DFT results

compound  symmetry  method  result  observed
AgAsS<sub>2</sub>  P2<sub>1</sub>/c, monoclinic  r2SCAN+rVV10  volume 23.3 Å³ per atom  AgAsS2 (R-3): volume 21.44 Å³/atom (diffraction)
PdN2Se  Cmcm  r2SCAN+rVV10  ħω_p (intraband, unscreened) 2.36 eV; lowest unscreened intraband plasma energy over electric-field directions 0.01 eV; lowest-energy plasmon 12.69 eV; interband transition threshold 0.78 eV; solar absorptance of an opaque sample 71 %; VLT (10 nm film) 68 %  -
AgBi<sub>2</sub>CuSe<sub>4</sub>  Pmn2<sub>1</sub>, orthorhombic  r2SCAN+rVV10  ΔE<sub>f</sub> -0.20 eV/atom  -
Ir<sub>2</sub>ZnZr<sub>2</sub>  Immm, orthorhombic  DFT (r2SCAN)  volume 17.9 Å³ per atom  -